First-principles data

We ran GGA-PBEsol on monoclinic zinc tungstate (at 5 GPa) (remark: doubtful) and found that its m_h* (harmonic average over directions) is 1.039 m0.
We ran WC on Fe3Au5CoNi [Pm] and found that its density of states within about 0.2 eV of the Fermi energy is 0.906 states/eV per atom, its near-E_F spin polarization is -72.02 % and its maximum local spin moment is 2.925 μB.
We ran mBJ on V2CoIrSi2 [P-4m2] and found that its m_h* (harmonic average over directions) is 0.556 m0.
We ran SevenNet-0 (machine-learned potential) on ScPb2TaO6 [P4/mbm] (-3% uniaxial strain along [100]) and found that its ΔE vs. the undeformed cell is 7.126 meV atom⁻¹ and its applied uniaxial stress (σ > 0 for tension) is -5.553 GPa.
We ran MACE-MPA-0 (machine-learned potential) on ZrSi6CGe6 [R3m] and found that its ΔH_f is 0.16 eV atom⁻¹.
When Ti2Co2SiGe [Pm] (Pm order with 42% unlike pairs) is calculated with PET-OMat-S (machine-learned potential), the volume per atom is 13.5 Å³ per atom.
When sodium bismuth titanate [C2/m] is calculated with HSE06, the calculated smallest valence-to-conduction band gap at the same k-point is 4.223 eV and the m_h* (harmonic average over directions) is 1.173 m0. As measured, Bi0.5Na0.5TiO3 (rhombohedral perovskite, R3c) has a band gap of 3.3 eV.
When MgCd3Ga5 [Fmm2] (+1.2% shear strain between [100] and [001]) is calculated with HSE06, the density of states within about 0.2 eV of the Fermi energy is 0.326 states/eV per atom, the ΔE vs. the undeformed cell is 0.059 meV atom⁻¹ and the shear stress component is 0.118 GPa.
We ran revM11 on tetragonal cesium lead bromide and found that its calculated energy gap is 7.17 eV.
We ran r²SCAN on In2GaPAs2 [Pm] and found that its ΔH_f is -0.38 eV atom⁻¹.
When Cd5HgSTe5 [Pmm2] is calculated with TPSSh, the calculated energy gap is 1.03 eV.
We ran r²SCAN on CrPt6P [P4/mmm] and found that its ΔH_f is -0.10 eV atom⁻¹.
When MoW2C [Cmcm] is calculated with LDA (remark: doubtful: it includes the strain energy of another functional's geometry), the ΔH_f is 0.11 eV atom⁻¹.
We ran r²SCAN on CsScH2P2O8 [P2_1/c] (+4.5% uniaxial strain along [100]) (remark: doubtful: two programs disagree under PBEsol) and found that its electron effective mass m* is 3.71 m0.
We ran LDA on a two-dimensional structure of zinc chloride and found that its calculated smallest valence-to-conduction band gap at the same k-point is 4.491 eV.
When Fe2InGa3Se8 [C2] (spins ferromagnetic) is calculated with HSE06, the magnetic moment is 0.57 μB/atom.
When Cs2TaBr6 [P-3m1] is calculated with r²SCAN, the volume per atom is 35.2 Å³ per atom.
We ran r2SCAN+rVV10 on CoGaAl2 [Cmcm] and found that its volume per atom is 13.7 Å³ per atom.
When Sr2Ag2PSb [P-6m2] is calculated with r²SCAN, the cell parameter a is 4.614 angstrom, the lattice parameter c is 8.483 angstrom, the density is 5.772 g/cc, the mean nearest-neighbour distance is 2.890 angstrom, the distance from phosphorus to the closest atom in its first coordination shell is 2.664 angstrom and the maximum first-shell bond length around phosphorus is 2.664 angstrom.
When Ac2SiI2 [P-3m1] (-1% biaxial strain in the (0001) plane) is calculated with rev-vdW-DF2, the volume per atom is 40.3 Å³ per atom.
We ran r²SCAN on tetragonal tungsten trioxide [P4/ncc] (+1.5% uniaxial strain along [001]) (remark: doubtful) and found that its reflectance at 589 nm is 24.71 %.
We ran GGA-PBEsol on TbPtC2 [Amm2] (+1% uniaxial strain along [100]) and found that its cell parameter a is 3.629 angstrom, its length of lattice vector b is 4.683 angstrom, its lattice parameter c is 6.431 angstrom, its density is 11.49 g/cc, its mean nearest-neighbour distance is 1.885 angstrom and its distance from carbon to the closest atom in its first coordination shell is 1.372 angstrom.
We ran r²SCAN on Cd2GeSe4 [Ama2] and found that its ΔH_f is -0.46 eV atom⁻¹.
We ran r2SCAN+D3(BJ) on C16H10HgN4O2 [P-1] and found that its maximum first-shell bond length around mercury is 2.054 angstrom.